We ran LAK on Hf2Ru3Ni in R-3m, No. 166 (remark: doubtful: it includes the strain energy of another functional's geometry) and found that its heat of formation is -0.38 eV per atom.
We ran r2SCAN meta-GGA on CuNiGe4 in R-3m and found that its heat of formation is 0.05 eV per atom.
When Ti3Cu4 in I4/mmm is calculated with AM05 (remark: doubtful: it includes the strain energy of another functional's geometry), the heat of formation is -0.12 eV per atom. Measurements on it find a formation enthalpy of -68 kJ/mol (calorimetry).
We ran r2SCAN meta-GGA on Li2CdPbO4 in I-42m, No. 121 and found that its heat of formation is -1.46 eV per atom.
When Rb2LaYO4 in P2/m, No. 10 is calculated with SevenNet-0 (machine-learned potential), the heat of formation is -2.67 eV per atom.
We ran r2SCAN meta-GGA on Lu6As2PSb3 in C2/m, No. 12 and found that its heat of formation is -1.45 eV per atom.
We ran SCAN on Li2CaPbBr6 in R3 (remark: doubtful: it includes the strain energy of another functional's geometry) and found that its heat of formation is -1.78 eV per atom.
When SrMg2Y in Fm-3m, No. 225 is calculated with PET-OMat-S (machine-learned potential), the heat of formation is -0.01 eV per atom.
We ran PET-OMAD-S (machine-learned potential) on Li2HgSnTe4 in I-42m and found that its heat of formation is -0.45 eV per atom.
We ran DFT-LDA on CaNiRuGe2 in I-4m2, No. 119 and found that its heat of formation is -0.58 eV per atom.
When ordered Hf0.5Ti0.5Te2 in I-4m2, No. 119 is calculated with DFT-LDA, the heat of formation is -0.54 eV per atom.
When TaNb2VN4 in P3m1, No. 156 is calculated with N12 (remark: doubtful: it includes the strain energy of another functional's geometry), the heat of formation is -1.06 eV per atom.
We ran DFT (PBEsol) on TiMo3 in P4/mmm, No. 123 and found that its heat of formation is -0.12 eV per atom.
When Ag3AlIn2Te6 in C2, No. 5 is calculated with DFT-LDA, the heat of formation is -0.22 eV per atom.
We ran optB88-vdW on Sr4InGa5Si2 in Imm2 and found that its heat of formation is -0.54 eV per atom.
When TaNbC in Fmmm, No. 69 is calculated with r2SCAN+SOC, the heat of formation is -0.22 eV per atom.
When BeCd3TeS3 in R3m, No. 160 is calculated with r2SCAN meta-GGA, the heat of formation is -0.75 eV per atom.
We ran MS0 on Ta2Ru in P-3m1, No. 164 and found that its heat of formation is -0.34 eV per atom.
When BSiSbN4 in R3, No. 146 is calculated with r2SCAN+rVV10 (remark: doubtful: it includes the strain energy of another functional's geometry), the heat of formation is -0.48 eV per atom.
When RhPt2Ge2 in P-3m1, No. 164 is calculated with HSE06 hybrid DFT, the heat of formation is -0.44 eV per atom.
We ran DFT (PBEsol) on Ti4AlN2S in P-6m2 and found that its heat of formation is -1.52 eV per atom.
When PbCd2SSe2 in P3m1, No. 156 is calculated with r2SCAN-L, the heat of formation is -0.66 eV per atom.
We ran HSE06 hybrid DFT on YGa2Ge2 in I4/mmm and found that its heat of formation is -0.25 eV per atom.
When AuCuIn2Te4 in I-42m, No. 121 is calculated with WC, the heat of formation is -0.21 eV per atom.